compound  symmetry  system  functional  remark  result  lab value
Rb<sub>2</sub>PdCuF<sub>6</sub> (rubidium palladium copper fluoride)  Fm-3m, #225  with the lattice vectors of Rb<sub>2</sub>PdAgF<sub>6</sub>  DFT (LDA)  -  net magnetization 0.00 Bohr magnetons per atom  -
In<sub>3</sub>Ga<sub>3</sub>AlP<sub>7</sub> (indium gallium aluminum phosphide)  R3m, #160  -  DFT (r2SCAN)  -  mean atomic volume 22.6 Å³/atom  -
FeRu3Ga12  Amm2  +3.6% biaxial strain in the (001) plane  HISS  -  computed minimum direct band gap 1.224 eV; energy difference ΔE with respect to the unstrained lattice 32.77 meV/atom; half-trace of the in-plane stress tensor (compression negative) 8.200 GPa  -
orthorhombic ZnSiN2  Pna21  -  hybrid DFT (HSE06)  -  computed band gap E<sub>g</sub> 4.89 eV  -
Ba2Rh2Si3Ge3  C2  -2.25% uniaxial strain along [001]  hybrid DFT (HSE06)  -  computed band gap E<sub>g</sub> 0.00 eV  -
MgHf<sub>2</sub>C (magnesium hafnium carbide)  P6<sub>3</sub>/mmc, #194  -  sX-LDA  -  D(E) averaged from about 0.2 eV below to about 0.2 eV above E<sub>F</sub> 0.540 states/eV per atom  -
Pb<sub>3</sub>CaTe<sub>4</sub> (lead calcium telluride)  Cmmm, #65  -  PET-MAD-S 1.6 (machine-learned potential)  without LO-TO splitting  highest phonon wavenumber at q = 0 (without LO–TO splitting) 155 1/cm  -
La<sub>2</sub>Pt<sub>2</sub>O<sub>3</sub>N  Fmmm, #69  -  DFT (r2SCAN)  without LO-TO splitting  highest phonon wavenumber at q = 0 (without LO–TO splitting) 763 1/cm  -
FeZn<sub>2</sub> intermetallic  Cmcm, #63  -  PBEsol+SOC  -  net magnetization 0.76 Bohr magnetons per atom  -
PtTe (platinum telluride)  Cmcm, #63  -  DFT-PBEsol  -  mean atomic volume 21.4 Å³/atom  PtTe (P63/mmc): volume 19.93 Å³/atom (diffraction)
Ti<sub>3</sub>Ge<sub>2</sub>Si<sub>4</sub>  C222, #21  -  DFT (r2SCAN)  -  D(E) averaged from about 0.2 eV below to about 0.2 eV above E<sub>F</sub> 0.397 states/eV per atom  -
HfAu4Ag  C2/m  -  DFT (r2SCAN)  without LO-TO splitting  highest phonon wavenumber at q = 0 (without LO–TO splitting) 141 1/cm  -
CaLa<sub>2</sub>Cu intermetallic  R-3m, #166  -  PET-OMat-S (machine-learned potential)  -  Voigt–Reuss–Hill shear modulus 6.28 GPa; aggregate Young's modulus Y (VRH) 17.30 GPa; elastic tensor component C<sub>11</sub> 33.46 GPa; elastic tensor component C<sub>12</sub> 15.94 GPa; elastic tensor component C<sub>13</sub> 18.34 GPa; elastic tensor component C<sub>33</sub> 40.59 GPa  -
CdHgZn2Se4  Cm  +2% uniaxial strain along [100]  hybrid DFT (HSE06)  -  computed minimum direct band gap 1.231 eV; energy difference ΔE with respect to the unstrained lattice 1.884 meV/atom; uniaxial tensile stress (negative in compression) 1.169 GPa  -
Ba<sub>2</sub>Rh<sub>2</sub>Zn intermetallic  R-3m, #166  -1.6% isotropic strain within the (0001) plane  TASK  -  D(E) averaged from about 0.2 eV below to about 0.2 eV above E<sub>F</sub> 0.533 states/eV per atom  -
ordered Ti<sub>3</sub>In<sub>0.5</sub>Ga<sub>0.5</sub>  P-6m2, #187  -  DFT (LDA)  -  D(E) averaged from about 0.2 eV below to about 0.2 eV above E<sub>F</sub> 0.967 states/eV per atom  -
ordered Ba<sub>0.5</sub>Ca<sub>0.5</sub>AgAs<sub>0.5</sub>P<sub>0.5</sub>  C2/m, #12  -  DFT-PBEsol  -  formation energy from the elements -0.79 eV/atom  -
ordered Ge<sub>0.25</sub>Si<sub>0.75</sub>  Cc, #9  +3% [100] uniaxial strain  DFT (r2SCAN)  -  mean atomic volume 19.3 Å³/atom  -
CdZn<sub>2</sub>In<sub>2</sub>O<sub>6</sub> (cadmium zinc indium oxide)  R3m, #160  +3% isotropic strain within the (11-20) plane  hybrid DFT (HSE06)  -  cell parameter along the c axis 44.47 Å; theoretical density 6.192 g/cm³; mean NN distance 2.059 Å; minimum first-shell distance around O 1.976 Å; first-shell O bond distance (max.) 2.233 Å; perpendicular strain ε<sub>⊥</sub> along the (11-20) normal -2.917 %  -
Ga<sub>2</sub>SnS (gallium tin sulfide)  I-42d, #122  -  DFT (LDA)  doubtful: it includes the strain energy of another functional's geometry  formation energy from the elements -0.25 eV/atom  -
ordered ZrSi<sub>0.5</sub>Ge<sub>0.5</sub>O<sub>4</sub>  I-4, #82  -  DFT-PBEsol  -  K<sub>0</sub> 233 GPa  -
Au2GeS3  Cc  -  DFT-PBEsol  doubtful: the gap is so narrow that the bands may be inverted  m<sub>h</sub>* (harmonic average over directions) 0.362 m_e  -
ordered Zn<sub>0.4</sub>Cd<sub>0.6</sub>Te  I-4m2, #119  -  vdW-DF2  -  mean atomic volume 37.4 Å³/atom  -
ZnCd4SSe4  Imm2  +3% shear strain between [100] and [010]  DFT-PBEsol  without LO-TO splitting  highest phonon wavenumber at q = 0 (without LO–TO splitting) 267 1/cm  -
YScCu<sub>6</sub> intermetallic  P4/mmm, #123  -  MACE-MPA-0 (machine-learned potential)  without LO-TO splitting  highest phonon wavenumber at q = 0 (without LO–TO splitting) 241 1/cm  -
Pd<sub>5</sub>Sn intermetallic  C2/m, #12  -3% isotropic strain within the (010) plane  DFT (r2SCAN)  -  lowest optical-branch frequency at the BZ center (negative for an imaginary mode) 88.19 1/cm  -
ordered Mg<sub>0.2</sub>Hg<sub>0.8</sub>S<sub>0.8</sub>Se<sub>0.2</sub>  R3m, #160  -  PET-OMAD-S (machine-learned potential)  -  mean atomic volume 25.4 Å³/atom  -
Ti<sub>2</sub>PtLiIn<sub>2</sub> intermetallic  P-6m2, #187  -  DFT (LDA)  -  formation energy from the elements -0.38 eV/atom  -
ordered Zr<sub>0.5</sub>Ti<sub>0.5</sub>Te<sub>3</sub>  Pm, #6  -  PBEsol+DMFT  -  maximum long-time d-shell magnetic moment in the paramagnetic phase 0.000 Bohr magnetons; instantaneous d-shell moment (maximum over sites) 1.578 Bohr magnetons; quasiparticle mass enhancement 1/Z 1.040  -
Ga<sub>3</sub>NSb<sub>2</sub>  Pmm2, #25  -  MACE-MPA-0 (machine-learned potential)  doubtful: it relaxed to a cell whose proportions differ from the given one's by over 8%  mean atomic volume 22.7 Å³/atom  -
ordered InSe<sub>0.75</sub>S<sub>0.25</sub>  R3m, #160  -1% [11-20] uniaxial strain  r2SCAN+D3(BJ)  -  unit-cell edge length a 3.984 Å; cell parameter along the c axis 50.27 Å; theoretical density 5.285 g/cm³; mean NN distance 2.608 Å; minimum first-shell distance around Se 2.629 Å; first-shell Se bond distance (max.) 2.635 Å  -
SrMgZn<sub>2</sub>Ge<sub>2</sub> (strontium magnesium zinc germanide)  P-3m1, #164  -1.6% isotropic strain within the (0001) plane  SOGGA  -  mean atomic volume 19.6 Å³/atom  -